Calculated properties

At the r²SCAN+rVV10 level, BSI (Pca21) shows an atomic volume of 22.1 Å³/atom.
According to r²SCAN, InNb3O6 (P-62m) has an atomic volume of 15.8 Å³/atom.
At the r²SCAN level, RhCu3H (R3m) shows an atomic volume of 10.2 Å³/atom.
According to r²SCAN+rVV10, Zn3SeO6 (R-3) has an atomic volume of 10.3 Å³/atom.
According to r²SCAN, Ta2Mo2O11 (R-3m) has an atomic volume of 15.7 Å³/atom.
At the r²SCAN level, HfTi3N4 (Pm-3m) shows an atomic volume of 10.1 Å³/atom.
At the r²SCAN level, calcium zinc arsenate hydroxide (P212121) shows an atomic volume of 11.1 Å³/atom. In the lab, it shows a volume of 11.19 Å³/atom (diffraction).
According to r²SCAN, CuPt2Ru2IrO12 (Cmmm) has an atomic volume of 10.5 Å³/atom.
According to PBEsol, NaRh5In4 (C2/m) has an atomic volume of 16.1 Å³/atom.
At the r²SCAN level, Zr2Ge3 (Pmmn) shows an atomic volume of 18.5 Å³/atom.
According to r²SCAN, CaPd4Al (P6/mmm) has an atomic volume of 17.6 Å³/atom.
At the HSE06 level, Ba2Sr3Ca(BO3)4 (P2/m) shows an atomic volume of 13.7 Å³/atom.
According to optB86b-vdW, Rb2Li4O3 (I4/mmm) has an atomic volume of 13.0 Å³/atom.
According to PBEsol, KPt4CdB2 (I-42m) has an atomic volume of 19.7 Å³/atom.
At the r²SCAN level, Ni2Ir (Immm) shows an atomic volume of 12.0 Å³/atom.
According to r²SCAN, Co3Au2Al4 (I4/mmm) has an atomic volume of 13.1 Å³/atom.
According to r²SCAN, Y2HfTa2Ge4 (P41) has an atomic volume of 19.2 Å³/atom.
According to r²SCAN, Co5Al3 (P4/mmm) has an atomic volume of 11.4 Å³/atom.
At the r²SCAN level, CoNi2Zn (Fm-3m) shows an atomic volume of 11.3 Å³/atom.
At the r²SCAN+rVV10 level, NiRu8Zn7Sb8 (Fm-3m) shows an atomic volume of 17.4 Å³/atom.
According to r²SCAN, Mn2Ru3Si (Immm) has an atomic volume of 12.9 Å³/atom.
According to r²SCAN, Cr2Zr2TiO12 (Pbcn) has an atomic volume of 17.1 Å³/atom.
According to r²SCAN, La3GaO (Pm-3m) has an atomic volume of 25.1 Å³/atom.
According to r²SCAN+rVV10, MnGeO4 (I41md) has an atomic volume of 9.2 Å³/atom.
At the r²SCAN level, K3Na3Ge4O (P63mc) shows an atomic volume of 30.7 Å³/atom.
According to r²SCAN, Ti2VMo2Tc2 (R-3m) has an atomic volume of 14.8 Å³/atom.
According to r²SCAN+rVV10, Ac2MgZrTe6 (P21/c) has an atomic volume of 33.1 Å³/atom.
According to r²SCAN+rVV10, Yb5PtSe4 (I4/m) has an atomic volume of 24.2 Å³/atom.
At the r²SCAN+rVV10 level, Ba2LaYSnOS2 (P4/nmm) shows an atomic volume of 28.3 Å³/atom.
At the r²SCAN level, Ba3Ta4O12 (Im-3m) shows an atomic volume of 13.9 Å³/atom.
According to r²SCAN, NaTi7N8 (Fm-3m) has an atomic volume of 9.6 Å³/atom.
At the r²SCAN level, TlLu3V4O16 (P-4m2) shows an atomic volume of 12.9 Å³/atom.